- trigonal ZnCd5S6 (space group P31m), nitrogen-for-sulfur substitution (site 1 of 3), substituted fraction x = 1/18: r²SCAN theoretical largest gap near EF 1.538 eV, theoretical energy of the lowest unoccupied state relative to the highest occupied state 0.000 eV
- triclinic VIn2ZnO6 (space group P1), nitrogen-for-oxygen substitution (site 3 of 6), substituted fraction x = 1/18: HSE theoretical largest gap near EF 2.939 eV, theoretical energy of the lowest unoccupied state relative to the highest occupied state 2.939 eV, net magnetic moment of the simulation cell (spin only) 2 μB, largest single-site spin moment (m_max) 0.812 μB
- tetragonal TaLaNaKO5 (space group P4/nmm), molybdenum-for-tantalum substitution, substituted fraction x = 1/4: r²SCAN0 (remark: doubtful) theoretical largest gap near EF 3.523 eV
- rhombohedral AlBiF6 (space group R-3), neutral krypton interstitial defect, 32 atoms per supercell: M06-SX theoretical largest gap near EF 7.247 eV, theoretical energy of the lowest unoccupied state relative to the highest occupied state 7.247 eV
- alpha-P3N5 (space group C2/c), selenium-for-nitrogen substitution (site 2 of 3), substituted fraction x = 1/20: r²SCAN theoretical largest gap near EF 1.513 eV, theoretical energy of the lowest unoccupied state relative to the highest occupied state 0.587 eV; vs experiment: P3N5 (amorphous): optical gap = 5.1 eV (film, approximate value)
- cubic OsBa2H6 (space group Fm-3m), neutral barium vacancy defect, 36 atoms per supercell: r²SCANh theoretical largest gap near EF 2.057 eV, theoretical energy of the lowest unoccupied state relative to the highest occupied state 0.000 eV, net magnetic moment of the simulation cell (spin only) 2 μB, largest single-site spin moment (m_max) 0.508 μB
- AlBN2 (space group P-4m2), neutral Al vacancy, 32-atom cell: HSE (remark: doubtful: a hybrid seldom loses a moment, so this one has probably kept a false state from its start) theoretical largest gap near EF 2.912 eV, theoretical energy of the lowest unoccupied state relative to the highest occupied state 0.000 eV, net magnetic moment of the simulation cell (spin only) 0.000 μB, largest single-site spin moment (m_max) 0.000 μB
- orthorhombic AlB2PAs2 (space group Imm2): LDA theoretical largest gap near EF 0.583 eV, theoretical energy of the lowest unoccupied state relative to the highest occupied state 0.583 eV
- triclinic Bi3SbO7 (space group P-1), arsenic-for-bismuth substitution (6-fold site), substituted fraction x = 1/12: HSE12s theoretical largest gap near EF 3.790 eV, theoretical energy of the lowest unoccupied state relative to the highest occupied state 3.790 eV; vs experiment: undoped Bi3SbO7 (P-1): band gap = 2.71 eV (powder, UV-vis diffuse reflectance)
- rhombohedral Pb3MgS4 (space group R-3m), neutral magnesium-on-sulfur antisite defect (next to 3 Mg and 3 Pb), 32 atoms per supercell: HSE theoretical largest gap near EF 0.462 eV, theoretical energy of the lowest unoccupied state relative to the highest occupied state 0.000 eV
- cubic FeBe4Si (space group F-43m), ruthenium-for-iron substitution, substituted fraction x = 1/8: MS2 theoretical largest gap near EF 0.586 eV, theoretical energy of the lowest unoccupied state relative to the highest occupied state 0.586 eV
- BaCaZnS3 (space group Cmcm), neutral Ca-on-Ba antisite, 36-atom cell: HSE theoretical largest gap near EF 3.192 eV, theoretical energy of the lowest unoccupied state relative to the highest occupied state 3.192 eV